First-principles data

[PBE] low quartz (SiO2), (0001) facet, 9.2 Å film: electron affinity (EA) = 4.73 eV; vs experiment: SiO2 (amorphous): electron affinity = 0.9 eV (300 K, approximate)
[PBE] B1 LuSe, (110) facet, 4.0 Å film: mean nearest-neighbour distance = 2.688 Å, film thickness measured between the outermost atomic centers = 2.519 Å, minimum interatomic distance = 2.688 Å
[PBE] Hg2ZnTe3 [Imm2], (010) surface, 6.9 Å film: E_vac − E_VBM = 5.05 eV
[WC] NaTl-type LiAl, (110) facet, 11.2 Å film (remark: doubtful: it includes the strain energy of another functional's geometry): E_surf = 0.81 J/m2
[r2SCAN+D3(BJ)] HfSnS4 [P3m1, trigonal], neutral missing S atom (site 3 of 4), 24-atom cell, from the pure elements: E_form = 4.63 eV
[PBEsol] CuAu-type MgIn, (110) facet, 18.3 Å film: mean nearest-neighbour distance = 3.147 Å, film thickness measured between the outermost atomic centers = 16.06 Å, minimum interatomic distance = 3.147 Å
[r2SCAN] ordered Sc0.4In0.2Al0.4N [R-3m, rhombohedral], neutral Al on the In site, 40-atom cell: average nearest-neighbor outward relaxation at the defect site = -0.127 Å, maximum displacement of a host atom from its unrelaxed position = 0.128 Å
[PBEsol] zinc-blende BP [F-43m], Si substituting for P, 1 in 27 (remark: doubtful): substitution energy E_sub = 1.78 eV
[LDA] In2Al3As5 [R3m], (11-20) surface, 8.3 Å film (remark: doubtful: it includes the strain energy of another functional's geometry): E_surf = 0.75 J/m2
[PBEsol] TlYS2 [R-3m, rhombohedral]: theoretical minimum direct energy gap = 2.317 eV
[vdW-DF-cx] PbSnSSe [R3m, rhombohedral], (11-20) facet, 4.2 Å film: E_vac − E_VBM = 4.77 eV
[PBE+D3] CsCl [Pm-3m, cubic], substitutional Br impurity at the Cl site, 1 in 16: theoretical largest E_g near the Fermi energy = 5.160 eV, theoretical occupied-unoccupied gap = 5.160 eV; vs experiment: undoped CsCl (CsCl type, Pm-3m): band gap = 8.3 eV (mostly low-temperature values)
[r2SCAN] GeSi2 [P3m1]: theoretical bandgap energy = 0.78 eV
[PET-OMat-S (machine-learned potential)] TiMoCo [Ima2, orthorhombic], substitutional Zn impurity at the Co site, 1 in 8: substitution energy E_sub = 0.83 eV
[GFN1-xTB (tight binding)] Sn2CSi5 [Cm, monoclinic]: volume per atom = 21.1 Å³/atom
[LDA] antifluorite Li2Te [Fm-3m, cubic], substitutional As impurity at the Te site, 12.5% As (remark: doubtful: the moment doesn't fit the electron count, so bands are partly filled on this k-mesh): net spin magnetic moment per cell = 0.740 μB, maximum atom-resolved spin moment = 0.137 μB
[MACE-MPA-0 (machine-learned potential)] CdIn2Se4 [I-42m, tetragonal], (101) facet, 15.5 Å film: E_surf = 0.35 J/m2
[PBE] CSi2 [Imm2, orthorhombic], (100) facet, 8.0 Å film: E_surf = 1.56 J/m2
[RPBE] Cd2NF [R-3m], (11-20) surface, 5.2 Å film: density of states N(E) averaged over approximately E_F ± 0.2 eV = 0.470 states/eV per atom
[PBE+D3] Sn2Si3CGe4 [Imm2, orthorhombic]: density of states N(E) averaged over approximately E_F ± 0.4 eV = 0.139 states/eV per atom
[PBEsol] VNbCN [P3m1]: heat of formation = -0.75 eV/atom
[PET-OMat-S (machine-learned potential)] ordered Ga0.5Al0.5As0.75Sb0.25 [R3m, rhombohedral], neutral missing Al atom (next to 1 As and 3 Sb), 32-atom cell, from the pure elements: E_form = 1.86 eV
[r2SCANh] AcCl3 [P63/m], Sr substituting for Ac, 25% Sr: theoretical largest E_g near the Fermi energy = 6.249 eV, theoretical occupied-unoccupied gap = 0.000 eV
[PBEsol] AgSe [F-43m], (110) surface, 12.4 Å film: mean nearest-neighbour distance = 2.510 Å, film thickness measured between the outermost atomic centers = 10.71 Å, minimum interatomic distance = 2.504 Å
[r2SCANh] GeO2 [P6322, hexagonal]: theoretical bandgap energy = 4.46 eV; vs experiment: GeO2 (rutile, P42/mnm): band gap = 4.6 eV (single crystal, spectroscopic ellipsometry)
[rev-vdW-DF2] WMoSe2Te2 [P3m1], neutral Mo-on-Te antisite (next to 3 Mo), 24-atom cell, from the pure elements: E_form = 4.19 eV
[PBEsol] Zr3NbN4 [Cmmm, orthorhombic], substitutional F impurity at the N site (next to 1 Nb and 5 Zr), 1 in 16: density of states N(E) averaged over approximately E_F ± 0.4 eV = 0.366 states/eV per atom
[PBE+D3(BJ)] ordered Mg0.5Zn0.5O [R-3m, rhombohedral], (10-10) facet, 3.5 Å film: theoretical minimum direct energy gap = 1.533 eV; vs experiment: Mg0.5Zn0.5O (alloy, P63mc): band gap = 4.5 eV (film)
[r2SCAN] ordered InP0.25Sb0.75 [Pmm2, orthorhombic], neutral missing In atom (next to 4 Sb), 32-atom cell, from the pure elements (remark: doubtful): E_form = 2.46 eV
[LDA] Li2ZnGe [F-43m, cubic], (110) facet, 10.8 Å film (remark: doubtful: it includes the strain energy of another functional's geometry): E_surf = 1.02 J/m2
[PET-OMat-S (machine-learned potential)] Al5InP3As3 [Cm, monoclinic]: bulk elastic modulus = 71 GPa
[PBEsol] W2TiSnS8 [C2/m, monoclinic] (remark: doubtful: the cell and its end members may not have kept one structure): energy of mixing ΔE_mix (reference states: WSnS4 and WTiS4, both in space group Imma) = -10.07 meV atom⁻¹